We ran GGA-PBEsol on a slab model of the (001) surface of NiSi (nickel monosilicide) (about 8 Å thick, with Pt for the outermost Ni) and found that its work function is 4.75 eV. When a two-dimensional (2D) nanosheet of TaSe2 (tantalum diselenide) (space group P63/mmc, #194) (1 layer) is calculated with r²SCAN, the work function is 5.49 eV. In the lab, TaSe2 (P63/mmc) shows a work function of 5.5 eV (film, 4 layers, in-situ ultraviolet photoemission). When a (100) slab of B11 TiAg (space group P4/nmm, #129) (7.2 Å film) is calculated with LDA, the work function is 3.98 eV. We ran GGA-PBE on a (001) film of FeCoNi (about 12 Å thick (on the ordered crystal's own axes), with Pd for the outermost Fe) and found that its work function is 4.99 eV. When an As atom occupying a Se lattice site (next to 2 Nb and 1 W) in a sheet of NbWS2Se2 (under +1.6% of biaxial strain in its plane, 8.33% As) is calculated with GGA-PBE (remark: doubtful), the work function is 5.41 eV. We ran LDA on a (11-20) slab of CuCrS2 (copper chromium disulfide) (space group R3m, #160) (5.2 Å film) and found that its work function is 5.03 eV. We ran GGA-PBE on a (11-20) slab of TaInSe2 (space group P-6m2, #187) (8.5 Å film) and found that its work function is 4.27 eV. When a two-dimensional (2D) nanosheet of 2H graphite (carbon) (3 layers) is calculated with TPSS (remark: doubtful), the work function is 4.15 eV. In experiments on C (graphene, P63/mmc), the work function is 4.6 eV (monolayer). When the (001) surface of FeB-type MnB (space group Pnma) (8.2 Å film) is calculated with GGA-PBE, the work function is 4.78 eV. When a (11-20) film of MoC (about 7 Å thick, with P for the outermost C) is calculated with GGA-PBE, the work function is 4.49 eV. When a (110) slab of NaTl-type lithium aluminide (6.7 Å film) is calculated with r2SCAN+D3(BJ), the work function is 4.14 eV. When a (100) slab of FeMoSi2 (space group P21, #4) (9.3 Å film) is calculated with r2SCAN+rVV10 (remark: doubtful), the work function is 3.94 eV. When a (100) slab of Au9HgSn2 (space group C2, #5) (4.4 Å film) is calculated with GGA-PBE, the work function is 4.66 eV. We ran GGA-PBE on a (100) slab of NbAs2 (niobium diarsenide) (space group C2/m, #12) (12.3 Å film) and found that its work function is 4.67 eV. We ran GGA-PBEsol on a (110) slab of fcc metallic lithium (6.1 Å film) and found that its work function is 3.05 eV. Experiment gives Li (Im-3m) a work function of 2.93 eV (polycrystal, field emission). When a (110) slab of Heusler NbRu2Al (8.7 Å film) is calculated with rev-vdW-DF2, the work function is 4.71 eV. We ran GGA-PBE on a (001) slab of FeNi2 (space group I4/mmm, #139) (15.9 Å film) and found that its work function is 4.53 eV. When a (100) slab of IrCoNiSi6 (space group Imm2, #44) (7.6 Å film) is calculated with GGA-PBE, the work function is 4.81 eV. We ran vdW-DF-cx on the (110) surface of CoN (space group F-43m) (9.0 Å film) and found that its work function is 5.06 eV. We ran GGA-PBE on a (10-10) slab of RbC8 (rubidium graphite) (space group P6/mmm, #191) (12.9 Å film) and found that its work function is 2.88 eV. When a (001) slab of rock salt yttrium arsenide (5.8 Å film) is calculated with GGA-PBE, the work function is 3.86 eV. When the (10-10) surface of LaY (space group P63/mmc) (12.7 Å film) is calculated with r²SCAN, the work function is 3.17 eV. When a (110) slab of MnCoPtNi (space group Pmm2, #25) (8.5 Å film) is calculated with LDA, the work function is 5.03 eV. We ran GGA-PBEsol on a (100) slab of D023 zirconium trialuminide (space group I4/mmm, #139) (4.0 Å film) and found that its work function is 4.02 eV. In experiments on ZrAl3 (phase not stated), the work function is 3.31 eV (1400 K, approximate). When the (110) surface of HfNbC2 (space group P4/mmm) (4.6 Å film) is calculated with LDA, the work function is 3.54 eV. When a (10-10) slab of hcp strontium (14.5 Å film) is calculated with GGA-PBEsol, the work function is 2.58 eV. Measurements on Sr (Fm-3m) find a work function of 2.7 eV (photoelectric, photocathode table). We ran PBE+D3(BJ) on the (001) surface of AgAl5 (space group P2/m) (13.9 Å film) and found that its work function is 4.30 eV. We ran GGA-PBEsol on a (11-20) slab of NiAs-type chromium antimonide (5.9 Å film) and found that its work function is 4.46 eV. We ran GGA-PBEsol on a (110) slab of PdZnAl (space group F-43m, #216) (10.4 Å film) and found that its work function is 4.37 eV. We ran GGA-PBE on the (100) surface of B19 MoIr (space group Pmma) (13.4 Å film) and found that its work function is 4.77 eV. When the (100) surface of CoCuGe2 (space group Pmn21) (3.5 Å film) is calculated with vdW-DF2, the work function is 4.81 eV. When the (100) surface of ZrTiSi2 (space group Pmn21) (5.6 Å film) is calculated with GGA-PBE, the work function is 3.87 eV.